Calculated properties

[optB86b-vdW] ε-Cu3Sn (space group Pmmn), shear strain of +4.5% between the [010] and [100] directions: average DOS within approximately ±0.2 eV of the Fermi level = 0.267 states/eV per atom, strain energy per atom = 5.173 meV atom⁻¹, shear stress = 2.515 GPa
[MS2] CLaSn (space group P4/nmm): average DOS within approximately ±0.2 eV of the Fermi level = 0.607 states/eV per atom
[HSE06] CuAu2Zn3 (space group P4/mmm): average DOS within approximately ±0.2 eV of the Fermi level = 0.207 states/eV per atom
[optB88-vdW] Lu2NiZn (space group Fm-3m): average DOS within approximately ±0.2 eV of the Fermi level = 0.513 states/eV per atom, mean Fermi velocity ⟨vF⟩ = 5.053 10⁵ m/s
[HSE12s+SOC] Ti2Cu2C (space group R-3m): average DOS within approximately ±0.2 eV of the Fermi level = 0.425 states/eV per atom
[vdW-DF-cx] Ca2IrCdC (space group P4/mmm), on the lattice of Ca2IrAgC: average DOS within approximately ±0.2 eV of the Fermi level = 0.423 states/eV per atom
[HISS+SOC] Cu7Ge (space group Fm-3m), shear strain of +0.75% between the [110] and [001] directions: average DOS within approximately ±0.2 eV of the Fermi level = 0.220 states/eV per atom, strain energy per atom = 0.180 meV atom⁻¹, shear stress = 0.633 GPa
[LDA] niobium ditelluride (space group R3m): average DOS within approximately ±0.2 eV of the Fermi level = 0.978 states/eV per atom, mean Fermi velocity ⟨vF⟩ = 2.464 10⁵ m/s
[HSE06] CoCu8 (space group I4/mmm): average DOS within approximately ±0.2 eV of the Fermi level = 0.258 states/eV per atom, spin polarization P close to the Fermi level = -7.43 %, largest atomic spin magnetic moment = 2.001 μB
[BEEF-vdW] vanadium diselenide (space group P6_3/mmc), in the unit cell of VS2: average DOS within approximately ±0.2 eV of the Fermi level = 0.351 states/eV per atom, spin polarization P close to the Fermi level = 5.75 %, largest atomic spin magnetic moment = 0.849 μB
[r2SCAN+SOC] Sn4BN3 (space group Pm-3m): average DOS within approximately ±0.2 eV of the Fermi level = 0.193 states/eV per atom
[WC] Mg4O5Ta (space group I4/m): average DOS within approximately ±0.2 eV of the Fermi level = 0.511 states/eV per atom
[LDA+U+SOC] Ag2CaZn2 (space group I4/mmm): average DOS within approximately ±0.2 eV of the Fermi level = 0.444 states/eV per atom
[HSE06] PtNi (space group R-3m), +1% biaxial strain in the (11-20) plane: average DOS within approximately ±0.2 eV of the Fermi level = 0.291 states/eV per atom, spin polarization P close to the Fermi level = 2.60 %, largest atomic spin magnetic moment = 1.185 μB, strain energy per atom = 3.413 meV atom⁻¹, mean in-plane stress σ∥ (positive = tensile) = 4.113 GPa; vs expt.: unstrained Ni0.5Pt0.5 (alloy, Fm-3m): ordered moment = 0.28 μB (for Ni, magnetic diffuse neutron scattering)
[SOGGA] RuWP2 (space group P63/mmc): average DOS within approximately ±0.2 eV of the Fermi level = 0.472 states/eV per atom
[optB88-vdW] CuNbRu2W2 (space group P4mm), in the unit cell of Ta2NbRu2Cu: average DOS within approximately ±0.2 eV of the Fermi level = 1.127 states/eV per atom
[PBEsol] Ba2CoSi (space group R3m): average DOS within approximately ±0.2 eV of the Fermi level = 1.177 states/eV per atom, mean Fermi velocity ⟨vF⟩ = 2.195 10⁵ m/s, polycrystalline shear modulus in the Voigt-Reuss-Hill approximation = 6.09 GPa, VRH-averaged elastic modulus E = 16.59 GPa, elastic stiffness coefficient c11 = 52.36 GPa, elastic stiffness coefficient c12 = 26.97 GPa
[r²SCAN] Ca3ZnO (space group Pm-3m): average DOS within approximately ±0.2 eV of the Fermi level = 0.555 states/eV per atom
[WC] CdSe2Sn (space group P4/mmm), in the unit cell of CdHgSe2: average DOS within approximately ±0.2 eV of the Fermi level = 0.189 states/eV per atom, mean Fermi velocity ⟨vF⟩ = 7.704 10⁵ m/s
[TM] Ni5SbTe2 (space group I4/mmm), at 4 GPa: average DOS within approximately ±0.2 eV of the Fermi level = 0.689 states/eV per atom
[r²SCAN] Sc2PbSb (space group R-3m): average DOS within approximately ±0.2 eV of the Fermi level = 0.438 states/eV per atom, mean Fermi velocity ⟨vF⟩ = 5.319 10⁵ m/s
[r²SCAN] Ag2CuMg3 (space group P4/mmm): average DOS within approximately ±0.2 eV of the Fermi level = 0.300 states/eV per atom, orientationally averaged unscreened plasma frequency = 8.322 eV, bare in-plane plasma frequency ωp,ab = 8.428 eV, Drude ħω_p (c-axis component) = 8.105 eV, direction-averaged ρλ = 9.284 10⁻¹⁶ Ω m², resistivity–mean free path product in the basal plane = 8.958 10⁻¹⁶ Ω m²
[HSE06] Al3Cu (space group C2/m): average DOS within approximately ±0.2 eV of the Fermi level = 0.294 states/eV per atom, mean Fermi velocity ⟨vF⟩ = 12.65 10⁵ m/s
[TM] NiRu2 (space group P-3m1), (0001) biaxial strain, ε = +1.6%: average DOS within approximately ±0.2 eV of the Fermi level = 1.456 states/eV per atom, mean Fermi velocity ⟨vF⟩ = 3.488 10⁵ m/s, mean in-plane stress σ∥ (positive = tensile) = 9.519 GPa